crystal & symmetry & observed & method & result \\
\hline
chalcopyrite AgGaSe2 & I-42d & band gap = 1.83 eV (polycrystal, 10 K, photoluminescence) & DFT-HSE06 & calculated smallest direct gap 1.395 eV \\
MgSb$_{2}$O$_{6}$ & P$\bar{3}$1m, trigonal & MgSb2O6 (P42/mnm): optical gap = 4.3 eV (powder, optical) & DFT-PBEsol & calculated band gap 2.24 eV \\